First-principles data

When TaRhNi$_{4}$ in F-43m is calculated with r2SCAN, the ΔH$_{f}$ is -0.28 eV atom⁻¹.
We ran r2SCAN on Sr2TiSnO6 in Fm-3m and found that its density ρ is 5.748 g/cm3, its average distance from each atom to its closest neighbor is 2.131 Å, its lattice constant a is 7.968 Å and its mean Sr-site bond distance (CN = 12) is 2.817 Å.
We ran PBEsol on Zr$_{2}$Ni$_{3}$ in Cmce and found that its volume per atom is 14.9 Å³ per atom.
When Pb$_{2}$SrCaSe$_{4}$ in P2/m is calculated with PBEsol, the ΔH$_{f}$ is -1.27 eV atom⁻¹.
We ran HSE06 on magnetite (Fe$_{3}$O$_{4}$) in Fd-3m (uniaxially strained by -1% along [110]) and found that its magnetic moment per atom is 0.57 μB/atom. As measured, unstrained Fe3O4 (inverse spinel, Fd-3m) has a saturation moment per atom of 0.586 μB (low temperature).
We ran MACE-MPA-0+D3(BJ) (machine-learned potential) on Hg$_{2}$Cd$_{4}$S$_{3}$Se$_{3}$ in P3m1 and found that its ΔH$_{f}$ is -0.47 eV atom⁻¹.
When C$_{8}$H$_{6}$Se$_{2}$ in P2$_{1}$/c is calculated with HSE06+D3(BJ), the minimum optical phonon frequency ω$_{min}$ at the Γ point (imaginary modes negative) is 31.28 cm-1.
We ran PET-OMat-S (machine-learned potential) on TiRh in P4/mmm and found that its volume per atom is 15.0 Å³ per atom. Experiment gives it a volume of 14.60 Å³/atom (diffraction).
When monoclinic HfTaS₂Se₂ in No. 12 is calculated with LDA (remark: doubtful: it includes the strain energy of another functional's geometry), the ΔH$_{f}$ is -1.22 eV atom⁻¹.
When NiNb$_{2}$O$_{6}$ in P4$_{2}$/mnm is calculated with r2SCAN+rVV10, the max. atomic spin moment m$_{s}$ is 1.669 Bohr magnetons.
When Cr$_{2}$PdB$_{2}$ in Immm is calculated with HSE06 (remark: not the ground state; doubtful: it includes the strain energy of another functional's geometry), the ΔH$_{f}$ is 0.30 eV atom⁻¹.
We ran LDA on AlS in Pnnm and found that its calculated band gap is 1.73 eV.
We ran HSE06+D3 on In4Se5S3 in Cm (Cm order with 52% unlike pairs) and found that its calculated band gap is 1.03 eV.
We ran PBEsol on ordered OsAl$_{1.5}$Ga$_{0.5}$ in C2 and found that its minimum optical phonon frequency ω$_{min}$ at the Γ point (imaginary modes negative) is 117.3 cm-1.
We ran PBEsol+D3(BJ) on C22H12S2 in P21 and found that its hole effective mass (harmonic mean over directions) is 2.035 m₀.
We ran PET-MAD-S 1.6 (machine-learned potential) on Ta$_{4}$SnC$_{2}$Se in P-6m2 (uniaxially strained by +1.5% along [1-100]) and found that its elastic strain energy is 1.743 meV/atom and its uniaxial stress σ (positive in tension) is 2.400 GPa.